Computed values

With HSEsol, we obtain for tetragonal tantalum(IV) oxide (TaO$_{2}$) in I4$_{1}$/a, #88 a calculated minimum direct energy gap of 1.510 eV and a directionally averaged hole effective mass (harmonic mean) of 2.436 m₀. Measurements on TaO2 (P42/mnm) find a band gap of 0.3 eV (film, spectroscopic ellipsometry).